First-principles data

Q: What does PET-OMat-S (machine-learned potential) give for Al$_{3}$NP$_{2}$ (P3m1)?
A: The volume is 17 Å³ per atom.

Task: estimate the optB88-vdW result for 1T-CrTe$_{2}$ (P-3m1).
Answer: net moment 0.8 μB per atom
Experiment gives CrTe2 (P-3m1) a saturation moment per atom of 0.7 μB (magnetisation).

Q: What does PET-OMat-S (machine-learned potential) give for RhPtCu$_{6}$ (P-6m2)?
A: The volume is 13 Å³ per atom.

Q: What does r²SCAN give for PbGe (F-43m)?
A: The energy of formation is 0.2 eV per atom.